| crystal | space group | system | experiment | theory | remark | result |
|---|---|---|---|---|---|---|
| TiWCl6 | P-31m | - | - | r2SCAN+U+rVV10 | - | formation energy from the elements -1.46 eV/atom |
| Na2Au2Zn | I4/mmm | wavelength: 633, thickness: 10 | - | PBEsol, for the best-conducting or the mean polarisation | - | first plasmon energy E_p (best-conducting or mean polarisation) 9.21 eV |
| ZrSe2 | Fd-3m | - | - | r2SCAN+rVV10, without spin-orbit coupling, averaged at 300 K, over all directions | - | ⟨m_h*⟩ 0.52 m0 |
| chalcopyrite zinc germanium dinitride | - | temperature: 300, bands: hse06, carriers: holes, doping: 19 | - | phonons at Γ and the response to a field (r2SCAN) | - | ε_s (AMSET input) 10.1; effective polar optical phonon energy 80 meV |
| MgZnGeO4 | P4122 | carriers: electrons | - | HSE06 | - | HSE06 conduction-band effective mass in the light-mass direction 0.32 m0; effective mass m* of electrons along the axis of largest mass from the HSE06 hybrid functional 0.33 m0; n-type DOS effective mass m_d* at the HSE06 level 0.32 m0; assured conduction-band density of states effective mass at the HSE06 level 0.32 m0; HSE06 Fermi surface complexity factor for electrons 1; assured electron Fermi-surface complexity factor N_v*K* at the HSE06 level 1 |
| Hg2Ni3O8 | C2/m | temperature: 300 | - | Boltzmann equation in r2SCAN+U+rVV10 | - | r2SCAN+U BTE lattice thermal conductivity κ_lat at 300 K, averaged over x, y and z 6.95 W/m·K; r2SCAN+U BTE phonon thermal conductivity κ_ph in the direction of poorest heat conduction at 300 K 5.56 W/m·K; lattice thermal conductivity anisotropy κ_max/κ_min at 300 K (r2SCAN+U, BTE) 1.67; mean phonon Γ/ω at 300 K (r2SCAN+U BTE) 1.12 %; relative contribution of phonon coherences to the lattice thermal conductivity at 300 K (BTE, r2SCAN+U) 3.62 % |
| Mg17CoO18 | P-3m1 | temperature: 300 | - | r2SCAN+U | - | four-phonon scattering fraction for heat-carrying modes at 300 K from the Boltzmann transport equation with r2SCAN+U 8.2 %; MFP above which phonons contribute half of κ_L at 300 K from the Boltzmann transport equation with r²SCAN+U 22.4 nm; relative increase in r²SCAN+U κ_ph at T = 300 K with isotope scattering switched off 10.0 % |
| KNa3InGa3BiSb15 | Pm | - | - | r2SCAN+rVV10 | - | bulk modulus 26 GPa |
| BaCuZn12 | Fm-3c | - | - | r2SCAN | - | rigidity modulus 63 GPa; elastic modulus 152 GPa |
| Ag2MgGeTe4 | I-42m | temperature: 300 | - | Boltzmann equation in r2SCAN | - | BTE-calculated mean phonon thermal conductivity κ_ph at 300 K using the r²SCAN functional 1.11 W/m·K; κ_lat along the lowest-conductivity axis (T = 300 K, BTE, r²SCAN) 0.88 W/m·K; κ_L anisotropy (max/min) at 300 K from the r²SCAN phonon BTE 1.40; mean relative phonon linewidth at 300 K (BTE, r2SCAN) 4.29 %; r2SCAN BTE coherent share of κ_lat at 300 K 8.68 % |
| Pt(SO4)2 | P-3 | - | - | optB86b-vdW | - | mean atomic volume 12.5 Å³/atom |
| PrNiZnAl3 | P-6m2 | - | - | r2SCAN | - | bulk resistivity at room temperature 29.3 μΩ-cm |
| LiGe3N4 | Aea2 | - | - | r2SCAN+rVV10 | - | net spin moment 0.00 μB per atom |
| molybdenum hemicarbide (Mo2C) | Pbcn | - | - | r2SCAN | - | mean atomic volume 12.4 Å³/atom |
| As2TeSe2 | C2/m | - | - | r2SCAN+rVV10 | - | net spin moment 0.00 μB per atom |
| body-centered cubic sulfur(VI) fluoride(310) surface | - | - | - | r2SCAN+rVV10 | perhaps lowered by a distortion | specific surface energy 0.07 J/m2 |
| HfSnTe3 | Fddd | - | - | r2SCAN | - | theoretical density 6.63 g/cc; energy relative to competing phases 38 meV atom⁻¹; atomisation energy per atom 3.95 eV/atom |
| TiNb3O | P4/nmm | - | - | PBEsol | - | mean atomic volume 14.4 Å³/atom |
| Li2TiO2 | P31m | - | - | r2SCAN | - | mean atomic volume 8.7 Å³/atom |
| SnBrF | P21/c | - | - | r2SCAN | without LO-TO splitting | highest Γ-point phonon frequency 360 cm^-1 |
| Mo2Si2O7 | P-31m | - | - | r2SCAN+U, quasi-harmonic to first order | - | orientation-averaged CLTE at 300 K calculated with r²SCAN+U 0.7 10⁻⁶/K; linear expansion coefficient α averaged over 300–1000 K using r2SCAN with a Hubbard U correction 2.0 10⁻⁶/K; mean Grüneisen coefficient at 300 K using Hubbard-corrected r2SCAN 0.15; isochoric thermal pressure coefficient γ_V at 300 K from r2SCAN with a Hubbard U correction 0.31 MPa/K |
| calcium iron arsenide (CaFe2As2) | I4/mmm | (001) face | work function 2.7 eV (122-type iron arsenide, (001) face, photoemission spectroscopy) | r2SCAN | - | work function φ 1.77 eV |
| LTT La2NiO4 | - | - | - | r2SCAN+U | - | computed minimum direct band gap 2.98 eV |
| LiPd2 | R-3m | - | - | r2SCAN | - | mean atomic volume 14.2 Å³/atom |
| Sn4SiTe5 | P1 | - | - | r2SCAN+rVV10 | - | net spin moment 0.00 μB per atom |
| W3Al(100) surface | Fm-3m | - | - | r2SCAN | - | specific surface energy 2.87 J/m2 |
| Sc2TcAl(111) surface | Fm-3m | - | - | r2SCAN+rVV10 | - | specific surface energy 1.96 J/m2 |
| NaTlO2 | R-3m | - | - | r2SCAN | - | mean atomic volume 13.4 Å³/atom |
| rutile-type tantalum(IV) oxide | - | double counting: following, kelvin: 600, wavelength: 633 | - | r2SCAN+DMFT at 600 K with no U on the anions, paramagnetic, from the conductivity under 0.5 eV | - | DMFT plasma frequency from the optical conductivity below 0.5 eV 4.62 eV |
| AcZrNbO6 | P-31c | - | - | PBE0 | - | formation energy from the elements -3.36 eV/atom |
| Na2InAlSn4(101) surface | P21 | - | - | r2SCAN+rVV10 | - | specific surface energy 0.62 J/m2 |
| NdDyBiO4Cl | P4mm | - | - | HSE06 | - | theoretical density 7.31 g/cc; energy relative to competing phases 40 meV atom⁻¹ |